crystal, symmetry, system, theory, remark, maximum zone-center phonon frequency (no LO-TO splitting) [cm-1], experimental value
NaCl-type gallium(III) arsenide, -, -, revPBE+D3(BJ), without LO-TO splitting, 145, GaAs (F-43m): highest zone-centre phonon 269 cm⁻¹ (far-infrared ellipsometry)
cubic PtTi, Pm-3m, on the lattice of NiTi, GGA-PBEsol, without LO-TO splitting, 245, -
cubic sodium sulphide, -, +0.5% biaxial strain in the (001) plane, GGA-PBE, without LO-TO splitting, 197, -
rock-salt titanium mononitride, -, -0.5% uniaxial strain along [110], GGA-PBEsol, without LO-TO splitting, 543, -
ferroelectric sodium nitrite, -, -1.6% uniaxial strain along [001], MACE-MPA-0+D3(BJ) (machine-learned potential), without LO-TO splitting, 1331, "unstrained NaNO2 (ferroelectric, Imm2): highest zone-centre phonon 1320 cm⁻¹ (298 K, nu1 internal mode, A1; only TO frequencies listed)"
FeCoF4, Cmmm, -1.6% uniaxial strain along [010], vdW-DF-C09, without LO-TO splitting, 471, -
orthorhombic Ti2MoVSi4, Pmmm, -, PET-OMAD-S (machine-learned potential), without LO-TO splitting, 417, -
cubic cesium strontium iodide (CsSrI3), Pm-3m, -, GGA-PBE, without LO-TO splitting, 130, -
AlB2-type vanadium diboride, P6/mmm, -1% biaxial strain in the (0001) plane, r2SCAN meta-GGA, without LO-TO splitting, 976, -
rhombohedral In2TeSe, R3m, -, PBE+D3, without LO-TO splitting, 208, -
fluorite thoria, -, +5.4% shear strain between [001] and [110], PET-MAD-S 1.6 (machine-learned potential), without LO-TO splitting, 442, "ThO2 (Fm-3m): highest zone-centre phonon 466 cm⁻¹ (by Raman spectroscopy, on a single crystal)"
rhombohedral GeSn2C2, R3m, -, rev-vdW-DF2, without LO-TO splitting, 680, -
trigonal MoSiC2, P3m1, +3% uniaxial strain along [0001], r2SCAN meta-GGA, without LO-TO splitting, 785, -
NaCl-type silver(I) chloride, -, -, r2SCAN meta-GGA, without LO-TO splitting, 121, "highest zone-centre phonon 105 cm⁻¹ (290 K, far-infrared reflection)"
hexagonal La2SnN2S2, P-6m2, -, PET-MAD-S 1.6 (machine-learned potential), without LO-TO splitting, 508, -
Ta8C5, R-3m, -, SevenNet-l3i5 (machine-learned potential), without LO-TO splitting, 623, -
tetragonal Cd3Zn2S5, I4/mmm, on the lattice of Mg3Zn2S5, SevenNet-l3i5 (machine-learned potential), without LO-TO splitting, 299, -
orthorhombic SnPb2SeTe2, Imm2, -, SevenNet-0 (machine-learned potential), without LO-TO splitting, 116, -
Al4TeSeS2, Pm, -, DFT-LDA, without LO-TO splitting, 470, -
hexagonal AgNaBeF4, P63, -, SevenNet-0 (machine-learned potential), without LO-TO splitting, 838, -
tetragonal Mg4SiGe, P4/mmm, +3% uniaxial strain along [100], GGA-PBE, without LO-TO splitting, 326, -
orthorhombic Y2Ru2GeSi, Pmn21, -, PET-OMat-S (machine-learned potential), without LO-TO splitting, 330, -
TaMnRhAl, F-43m, -, PET-OMat-S (machine-learned potential), without LO-TO splitting, 303, -
trigonal InAl2Sb3, P3m1, "+1% uniaxial strain along [0001], other dimensions held", SevenNet-l3i5 (machine-learned potential), without LO-TO splitting, 262, -
tetragonal Ti2Sn3O10, P-421m, -, MACE-MPA-0 (machine-learned potential), without LO-TO splitting, 733, -
half-Heusler MnPtSn, F-43m, at 12 GPa, r2SCAN meta-GGA, without LO-TO splitting, 211, -
cubic cesium lead trichloride, Pm-3m, "+1.6% biaxial strain in the (001) plane, other dimensions held", SevenNet-0 (machine-learned potential), without LO-TO splitting, 94, -
MoW2N3, I4/mmm, -, GGA-PBE, without LO-TO splitting, 621, -
Fe4Ni, Fmmm, -, EAM (force field), without LO-TO splitting, 301, -
Mg3Cu5, C222, -, PET-MAD-S 1.6 (machine-learned potential), without LO-TO splitting, 357, -
monoclinic ZnGa6SiN8, Pm, -, MACE-MPA-0+D3(BJ) (machine-learned potential), without LO-TO splitting, 858, -
zinc-blende gallium(III) nitride, F-43m, at 4.5 GPa, LAK, without LO-TO splitting, 570, GaN (F-43m) at ambient pressure: highest zone-centre phonon 552 cm⁻¹